DFT-PBEsol gives cubic BaSrTi2O6 (Fm-3m) (-4.5% uniaxial deformation along [111]) an electron band mass of 0.52 mₑ. DFT-PBE gives trigonal CdZnO2 (P3m1) a cell length a of 3.433 Å, a lattice parameter c of 17.02 Å, a density of 6.019 g cm⁻³ and a mean nearest-neighbor separation of 2.058 Å. PET-OMat-S (machine-learned potential) predicts that NiFe (C2/m) (+1.5% biaxial strain in the (100) plane, other dimensions held) has a strain energy of 5.988 meV/atom and an average in-plane normal stress (+ tensile, − compressive) of 5.537 GPa. DFT-PBEsol gives tetragonal Zr4CN2 (I4/mmm) (+1% uniaxial deformation along [110]) a mean atomic volume of 14 Å^3/atom. DFT-PBE predicts that wurtzite InN (P63mc) has a mean atomic volume of 16 Å^3/atom. As measured, it has a volume of 15.39 Å³/atom (diffraction). optB88-vdW gives a nanosheet of InTe a lowest ω_opt(Γ) (< 0 if imaginary) of 22.32 1/cm. DFT-PBEsol predicts that orthorhombic Ni2GaBi (Pmc21) (-2.4% uniaxial deformation along [001]) has a maximum first-shell Bi–neighbour separation r_max of 2.668 Å and a ⟨ε_⊥⟩ of 1.011 %. DFT-PBEsol gives tetragonal MnFeNi2 (I-4m2) (+0.75% uniaxial deformation along [100]) (remark: not the ground state; doubtful: the cells may be in different spin or electronic states, so their differences needn't come from the stated change) a mean atomic volume of 11 Å^3/atom. DFT-PBEsol gives Rh2CdSn (Fm-3m) (at 7.5 GPa) a mean atomic volume of 16 Å^3/atom. RPBE gives tetragonal Al2AsSb (P-4m2) a lowest ω_opt(Γ) (< 0 if imaginary) of 81.01 1/cm. MACE-MPA-0 (machine-learned potential) gives orthorhombic GeSi3O8 (Immm) (biaxially strained by +2.25% in the (001) plane) a strain energy of 19.38 meV/atom and an average in-plane normal stress (+ tensile, − compressive) of 15.52 GPa. PET-OMat-S (machine-learned potential) predicts that tetragonal SrMnSbF (P4/nmm) (remark: doubtful: it relaxed to a cell whose proportions differ from the given one's by over 8%) has a mean atomic volume of 24 Å^3/atom. DFT-PBE predicts that trigonal EuSnN2 (P3m1) (biaxially strained by +1.6% in the (0001) plane) has a lattice strain perpendicular to the (0001) planes of -1.993 %. DFT-PBEsol predicts that orthorhombic Mg2H2GeO5 (Imm2) (+3% shear deformation between [010] and [001]) has a strain energy of 0.391 meV/atom and a shearing stress of 0.334 GPa. WC gives Ca2TiNbO6 (P4/mmm) (remark: doubtful: it includes the strain energy of another functional's geometry) a formation enthalpy of -3.0 eV atom⁻¹. WC predicts that orthorhombic ScTaO4 (Cmmm) has a mean atomic volume of 12 Å^3/atom.